When the (001) CuInZr2S6 surface (P-1, #2) is calculated with r2SCAN, the ionization potential is 6.1 eV.

When the (111) Eu2RuH6 surface (Fm-3m, #225) is calculated with r2SCAN+rVV10, the ionization potential is 1.6 eV.

When the (30-1) CuMg4O5 surface (C2/m, #12) is calculated with r2SCAN+U, the ionization potential is 4.8 eV.

When the (0001) 2H-WS2 surface is calculated with r2SCAN+D4, the ionization potential is 5.5 eV. When WS2 (R3m) is measured, the ionisation energy is 5.74 eV (film, 1 layer).

We ran r2SCAN on the (010) Sr6Sn2O surface (P2_1/c, #14) and found that its ionization potential is 2.0 eV.

We ran r2SCAN on the (110) surface of SiAs2O5 (Cmc21) and found that its ionization potential is 6.6 eV.

We ran r2SCAN on the (011) surface of HfB4O8 (Pnma) and found that its ionization potential is 7.9 eV.

We ran r2SCAN on the (101) SnTe surface (Pnma, #62) and found that its ionization potential is 4.5 eV.

We ran r2SCAN+rVV10 on the (102) ordered Mg0.5Cd0.5S surface (I-42d, #122) and found that its ionization potential is 6.6 eV.

We ran r2SCAN on the (100) EuZrSi2O7 surface (C2, #5) and found that its ionization potential is 3.0 eV.

We ran r2SCAN+rVV10 on the (010) AlPoAt surface (Pnma, #62) and found that its ionization potential is 5.5 eV.

We ran r2SCAN+rVV10 on the (010) surface of Be4PoTe3 (Pmn21) and found that its ionization potential is 5.2 eV.